Calculated properties

SnTiBa2O6 (P4/mmm); PBE; volume 13.9 Å^3/atom
NiCu2O4 (Imma), -1% biaxial strain in the (001) plane; PW91; volume 10.1 Å^3/atom
Co9Ta2Ti (P4/mmm); LAK; volume 12.0 Å^3/atom
rock-salt hafnium mononitride; PET-OMat-S (machine-learned potential); volume 11.6 Å^3/atom [observed: volume 11.53 Å³/atom (diffraction)]
MoWS3Se (P3m1); GFN1-xTB (tight binding) (remark: doubtful: it relaxed to a cell whose proportions differ from the given one's by over 8%); volume 17.7 Å^3/atom
TlV2O5 (Pmn21); PBE+U; volume 16.5 Å^3/atom
hexagonal sodium bismuthide (P63/mmc); PBEsol; volume 30.5 Å^3/atom
BiMn2As (P-6m2); PBEsol; volume 18.1 Å^3/atom